First-principles data

Q: What does r²SCAN give for Pt₂Au₄In (space group I4/mmm, no. 139)?
A: The volume per atom is 17.2 A^3/atom.

Q: What does r2SCAN+rVV10 give for rubidium germanium iodide (space group Pna2₁, no. 33)?
A: The volume per atom is 40.6 A^3/atom.
In experiments on RbGeI3 (Pm-3m), the volume is 43.07 Å³/atom (diffraction).

Q: What does r²SCAN give for Mg₂TiO₃ (space group R3̄m, no. 166)?
A: The volume per atom is 9.3 A^3/atom.

Q: What does r²SCAN give for Zr₃GeO (space group Cmcm, no. 63)?
A: The volume per atom is 16.8 A^3/atom.

Task: estimate the r²SCAN result for CH2O2F2 (space group C2/c).
Answer: volume per atom 9.8 A^3/atom

Q: What does r2SCAN+U give for K₃CuO₂ (space group P4₂/mnm, no. 136)?
A: The volume per atom is 20.9 A^3/atom.

Q: What does r²SCAN give for ordered Ga₀.₆Al₁.₄Se₃ (space group Cc, no. 9)?
A: The volume per atom is 25.2 A^3/atom.

Task: estimate the r2SCAN+U result for Sr₂MoO₄ (space group Immm, no. 71).
Answer: volume per atom 14.3 A^3/atom